## (001)-oriented orthorhombic HfPdSi surface (Pnma), 3.8 Å film
HSE03 results
theoretical electronic band gap: 0.00 eV

## monoclinic Zn₆GaAl₃O₁₂ (Cm)
PBE results
theoretical electronic band gap: 1.47 eV

## monoclinic HfZrSn₂S₈ (Pm)
MS2 results
theoretical electronic band gap: 1.28 eV

## (11-20)-oriented trigonal ordered GaP₀.₅As₀.₅ surface (P3m1), 7.8 Å film
HSE06@PBE results
theoretical electronic band gap: 2.17 eV
measured: bulk GaP0.5As0.5 (alloy, F-43m): band gap = 2.0 eV (300 K)

## silica, film with its surfaces parallel to the (001) planes, about 9 Å thick
PBE results
theoretical electronic band gap: 3.71 eV

## Na2AgCuI4 (P-42m)
PBEsol results
theoretical electronic band gap: 1.78 eV

## TiO2-II (Pbcn), (100) surface, 9.2 Å film
PBE results
theoretical electronic band gap: 2.37 eV
measured: TiO2 (Pbcn): band gap = 3.18 eV (powder, nanostructure, valence-loss EELS and UV-VIS diffuse reflectance)

## Mo₄S₆TeSe, isolated sheet
HSE06@PBE results
theoretical electronic band gap: 2.08 eV

## silicon nitride, film with its surfaces parallel to the (0001) planes, about 7 Å thick
r2SCAN results
theoretical electronic band gap: 2.36 eV

## orthorhombic ordered Ge₀.₅Si₀.₅O₂ (Pmn2₁)
PBEsol results
theoretical electronic band gap: 2.89 eV

## tetragonal Sr₂HfZrO₆ (P4/mmm)
HSE06 results
theoretical electronic band gap: 5.10 eV

## Li2Ga2AlGe (P1)
PBE results
theoretical electronic band gap: 0.00 eV

## orthorhombic ordered Cd₀.₂₅Zn₀.₇₅O (Amm2)
PBE0 results
theoretical electronic band gap: 2.55 eV
measured: Cd0.25Zn0.75O (alloy, P63mc): band gap = 2.46 eV (film, near-band-edge luminescence)

## WMo, (010) film, about 9 Å thick ({110} on the underlying cubic axes), with Ta for the outermost Mo
PBE results
theoretical electronic band gap: 0.00 eV

## 1T-vanadium ditelluride, isolated sheet, 4 layers
rev-vdW-DF2 results
theoretical electronic band gap: 0.00 eV

## tetragonal Ba₄Zr₂SnPbO₁₂ (I4/mmm)
HSE06@PBE results
theoretical electronic band gap: 2.77 eV